{"compound": "Hf2Tc3W", "space_group": "#40", "method": "r2SCAN", "V/N [Å³/atom]": 17}
{"compound": "Cs2Al2S3Br2", "space_group": "P-1", "method": "PBE", "V/N [Å³/atom]": 37}
{"compound": "RbCoF4", "space_group": "Cmcm", "method": "r²SCAN+U", "V/N [Å³/atom]": 18}
{"compound": "CsI3Sn", "space_group": "#63", "method": "r²SCAN+rVV10", "V/N [Å³/atom]": 44, "measured": "CsI3Sn (Pnma): volume = 43.59 Å³/atom (300 K, diffraction)"}
{"compound": "Li8PtO6", "space_group": "R-3", "method": "r2SCAN", "V/N [Å³/atom]": 8}
{"compound": "F5ScSr", "space_group": "#15", "method": "r2SCAN", "V/N [Å³/atom]": 17}
{"compound": "hP16-B3W", "method": "r2SCAN", "V/N [Å³/atom]": 9}
{"compound": "Co4Fe3Mn", "space_group": "#229", "method": "PBE", "V/N [Å³/atom]": 12}
{"compound": "BClS", "space_group": "#38", "method": "rev-vdW-DF2", "V/N [Å³/atom]": 22}
{"compound": "PrBeAl2", "space_group": "Cmcm", "method": "r2SCAN", "V/N [Å³/atom]": 19}
{"compound": "As2Cs2LaNa", "space_group": "#137", "method": "r2SCAN", "V/N [Å³/atom]": 37}
{"compound": "TlAlI4", "space_group": "P21/c", "method": "HSEsol", "V/N [Å³/atom]": 42}
{"compound": "Cl3CsFITh", "space_group": "#62", "method": "r²SCAN+rVV10", "V/N [Å³/atom]": 37}
{"compound": "CeFe8Si4", "space_group": "#139", "method": "r2SCAN", "V/N [Å³/atom]": 13}
{"compound": "AsPSe2Zr2", "space_group": "#115", "method": "r2SCAN", "V/N [Å³/atom]": 19}
{"compound": "MgCuAs", "space_group": "P4/nmm", "method": "r2SCAN", "V/N [Å³/atom]": 16, "measured": "volume = 16.31 Å³/atom (diffraction)"}
{"compound": "CuF6RbZn", "space_group": "#74", "method": "r2SCAN", "V/N [Å³/atom]": 15}
{"compound": "GeScTi", "space_group": "#129", "method": "PBE", "V/N [Å³/atom]": 19}
{"compound": "AlLaPt", "space_group": "#11", "method": "r2SCAN", "V/N [Å³/atom]": 22}
{"compound": "TlIF4", "space_group": "I4/mcm", "method": "r2SCAN", "V/N [Å³/atom]": 21}
{"compound": "HfF", "space_group": "R-3m", "method": "r²SCAN+rVV10", "V/N [Å³/atom]": 16}
{"compound": "CsF6GaTl2", "space_group": "#216", "method": "HSE06", "V/N [Å³/atom]": 19}
{"compound": "La4AuSbO4", "space_group": "Cmmm", "method": "PBE", "V/N [Å³/atom]": 22}
{"compound": "RbZn4As3", "space_group": "P4/mmm", "method": "r2SCAN", "V/N [Å³/atom]": 22, "measured": "volume = 22.52 Å³/atom (200 K, diffraction)"}